{"formula": "AlLaO6Sc2", "sg": "R3", "xc": "MACE-MPA-0 (machine-learned potential)", "V/N [Å^3/atom]": 12}
{"formula": "NbTi9", "sg": "P-6m2", "xc": "GFN1-xTB (tight binding)", "V/N [Å^3/atom]": 17}
{"formula": "AlP2Sc", "sg": "P3m1", "case": "pressurized to 1 GPa", "xc": "GW (G0W0@PBE)", "computed min. direct gap [eV]": 2.705}
{"formula": "La2O6ScY", "sg": "Amm2", "case": "pressurized to 15 GPa", "xc": "PET-MAD-S 1.6 (machine-learned potential)", "V/N [Å^3/atom]": 14}
{"formula": "CdHgTe2", "sg": "P3m1", "case": "under biaxial strain of -2% in the (0001) plane", "xc": "PBEsol", "softest optical mode frequency at q = 0 (negative if unstable) [1/cm]": 21.53}
{"formula": "AgAu", "sg": "Pm-3m", "xc": "vdW-DF", "DOS near E_F (about ±0.2 eV) [states/eV per atom]": 0.268}
{"formula": "alpha-PbO2-type SnO2", "sg": "Pbcn", "experiment": "SnO2 (P42/mnm): volume 11.92 Å³/atom (diffraction)", "xc": "rigid-ion Morse (force field)", "V/N [Å^3/atom]": 12}
{"formula": "Ge4Ir2NiPt", "sg": "Pm", "xc": "PBEsol", "density ρ [g/cm^3]": 12.72, "nearest-neighbor distance averaged over all atoms [Å]": 2.441, "unit cell dimension a [Å]": 5.417, "b-axis lattice constant [Å]": 3.637, "lattice parameter c [Å]": 6.152, "angle between the a and c axes of the conventional cell [°]": 90.24}
{"formula": "O8Si3Sn", "sg": "C2", "case": "pressurized to 9 GPa", "xc": "PBE0@PBE", "computed min. direct gap [eV]": 5.915}
{"formula": "rutile niobium dioxide", "xc": "PET-OMat-S (machine-learned potential)", "remark": "without LO-TO splitting", "top zone-centre optical mode [1/cm]": 671}
{"formula": "NiRu7", "sg": "P4/mmm", "xc": "LDA", "computed bandgap [eV]": 0.0}
{"formula": "Ba2AlNbO6", "sg": "P4/mmm", "xc": "PBE", "remark": "doubtful", "hole effective mass m_h* harmonically averaged over directions [m_e]": 1.371}
{"formula": "Ga2In2SSe3", "sg": "P3m1", "xc": "MACE-MPA-0+D3(BJ) (machine-learned potential)", "heat of formation [eV atom⁻¹]": -0.5}
{"formula": "Hf2N6Ti3V", "sg": "Cm", "case": "+1.5% [001] uniaxial strain", "xc": "PBEsol", "V/N [Å^3/atom]": 10}
{"formula": "Se10Ta3V", "sg": "P-4", "xc": "PBEsol", "remark": "doubtful: the gap is so narrow that the bands may be crossed or inverted", "computed min. direct gap [eV]": 0.138}
{"formula": "Ag4Br3Cl", "sg": "Pm-3m", "xc": "PET-MAD-S 1.6 (machine-learned potential)", "remark": "without LO-TO splitting", "top zone-centre optical mode [1/cm]": 134}